Phosphorus substituting for oxygen (site 1 of 9) in US2O9 (No. 2) (site fraction 1/18) was studied in HSE06 (remark: doubtful), where its calculated largest gap near E_F equals 2.260 eV.

Within HSE06, Ti2ScKO6 (No. 15) is found to have a calculated largest gap near E_F of 5.013 eV and a calculated energy separation between the highest filled and lowest empty states of 5.013 eV.

Within HSE12s, PrC3O6H3 (No. 160) (remark: doubtful) is found to have a calculated largest gap near E_F of 6.118 eV.

Within LDA, Se substituting for S in AgCuS (Cmcm) (1 in 8) is found to have a calculated largest gap near E_F of 0.224 eV and a calculated energy separation between the highest filled and lowest empty states of 0.224 eV. As measured, undoped AgCuS (room-temperature orthorhombic (beta), Cmc21) has a band gap of 0.9 eV (optical diffuse reflectance).

Within HISS, Zn6CdS7 (No. 5) is found to have a calculated largest gap near E_F of 3.661 eV and a calculated energy separation between the highest filled and lowest empty states of 3.661 eV.

A neutral potassium vacancy in BiBa2KO (No. 123) (40 atoms/cell) was studied in HSE06, where its calculated largest gap near E_F equals 0.756 eV and its calculated energy separation between the highest filled and lowest empty states equals 0.000 eV.

Within RS-DDH, TlK2SbCl6 (No. 146) is found to have a calculated largest gap near E_F of 4.324 eV and a calculated energy separation between the highest filled and lowest empty states of 4.324 eV.

Within PBEsol, gold substituting for zinc in ZnLa2BaO5 (No. 140) (site fraction 1/4) is found to have a calculated largest gap near E_F of 2.413 eV and a calculated energy separation between the highest filled and lowest empty states of 0.174 eV. In the lab, ZnLa2BaO5 (I4/mcm) shows an optical gap of 4.7 eV (roughly, from a Tauc plot for an indirect gap, at an unstated temperature, by diffuse reflectance, on a powder).